In₈SeSTe₆ (space group Cmm2), at 3 GPa; r2SCAN+rVV10; volume 27.9 Å³ per atom
HfOS (space group P213); MACE-MPA-0 (machine-learned potential); volume 15.3 Å³ per atom
CdSnSeTe (space group R3m); SevenNet-l3i5 (machine-learned potential); volume 28.1 Å³ per atom
AsF₅ (space group I4/m), biaxially strained by -1.6% in the (001) plane; PBE+D3 (remark: doubtful: it relaxed to a cell whose proportions differ from the given one's by over 8%); volume 12.0 Å³ per atom; vs expt.: unstrained AsF5 (P63/mmc): volume 15.42 Å³/atom (diffraction)
HgZnSeTe (space group Pmm2), biaxially strained by +1% in the (100) plane; PBE; volume 30.3 Å³ per atom
sodalite-type MgO; PET-OMAD-S (machine-learned potential); volume 14.6 Å³ per atom; vs expt.: MgO (Fm-3m): volume 9.34 Å³/atom (diffraction)
Sn₈S₇Se (space group P2/m); r2SCAN; volume 24.8 Å³ per atom
AgMo₅ (space group P2/m); PBE; volume 16.1 Å³ per atom
hexagonal TiBaS₃ (space group P6₃/mmc), at 6 GPa; LDA; volume 19.6 Å³ per atom; vs expt.: TiBaS3 (P63/mmc) at ambient pressure: volume 22.92 Å³/atom (diffraction)
NbCs₃O₈ (space group I4̄2m); MACE-MPA-0 (machine-learned potential); volume 20.0 Å³ per atom
GaV₃ (space group Cmmm); LAK; volume 14.2 Å³ per atom
Al₂GaN₃ (space group P3̄m1); PBE; volume 8.9 Å³ per atom